Simulation summary

La₃P₄Pt₂ in C2/m
functional: DFT (r2SCAN)
states at Fermi level with spin-orbit coupling: 0.43 per eV per atom
cohesive energy with spin-orbit coupling: 5.31 eV/atom

C₇H₁₁N₃O₃ in P-1
functional: r²SCAN+rVV10
volume: 8.7 Å³ per atom
measured: volume = 8.89 Å³/atom (90 K, diffraction)

YMg9Au3 in C2/m
functional: DFT (r2SCAN)
absorption of a small sphere in water (400 to 700 nm): 16 μm²/μm³
absorption of a small sphere in water (700 to 1350 nm): 4.2 μm²/μm³

Sb₄SnSr₂ in P-4m2
functional: r²SCAN+rVV10
electrons per atom (filled shells, Sn 5s): 1.4
band centre from the Fermi level (filled shells, Sn 5s): -8.37 eV
electrons per atom (filled shells, Sn 5p): 2.5
electrons per atom (filled shells, Sb 5s): 1.7
band centre from the Fermi level (filled shells, Sb 5s): -9.09 eV
electrons per atom (filled shells, Sb 5p): 3.9

Ce₃Hf₂P₆Sc in C2/m
functional: DFT (r2SCAN)
mean Bader charge (Ce): 1.58 e
mean Bader charge (Sc): 1.69 e
mean Bader charge (Hf): 1.90 e
mean Bader charge (P): -1.70 e

InMg₂O₆W in P1
functional: r²SCAN+U
sizes of spin moments (with spin-orbit coupling, W): 0.40 μB
net spin moment (with spin-orbit coupling): 0.96 μB per formula unit

Co₅CuO₈ in R-3m
functional: r²SCAN+U
electrons per atom (filled shells, Cu 3d): 8.9
band centre from the valence band top (filled shells, Cu 3d): -3.69 eV
electrons per atom (filled shells, Co 3d): 7.2
band centre from the valence band top (filled shells, Co 3d): -2.58 eV
electrons per atom (filled shells, O 2p): 5.1
band centre from the valence band top (filled shells, O 2p): -4.01 eV

GaNi₄Sc in Cmmm
functional: DFT (r2SCAN)
plasma frequency: 3.94 eV
rms Fermi velocity: 3.80 ×10⁵ m/s
resistivity times mean free path: 13.0 ×10⁻¹⁶ Ω m²
lowest plasma frequency: 3.81 eV
highest plasma frequency: 4.11 eV
resistivity times mean free path along best axis: 11.8 ×10⁻¹⁶ Ω m²

ordered In₁.₅Ga₁.₅Sn₄ in Immm
functional: DFT (r2SCAN)
nearest neighbours (Ga–Ga): 2.66 Å
nearest neighbours (Ga–Sn): 2.92 Å
nearest neighbours (In–Sn): 3.23 Å

Pr2PdGa12 in P4/nbm
functional: DFT (r2SCAN)
elastic constant (C11): 120 GPa
elastic constant (C12): 46.5 GPa
elastic constant (C13): 52.7 GPa
elastic constant (C33): 164 GPa
elastic constant (C44): 55.3 GPa
elastic constant (C66): 40.8 GPa

AuHfZn₁₁ in C2/m
functional: DFT (r2SCAN)
states at the Fermi level per eV per atom of its element (Hf 5d): 0.89
states at the Fermi level per eV per atom of its element (Au 5d): 0.044
states at the Fermi level per eV per atom of its element (Zn 3d): 0.006

Na3Cd2CoO6 in C2/m
functional: r²SCAN+U
electron effective mass: 7.50 electron masses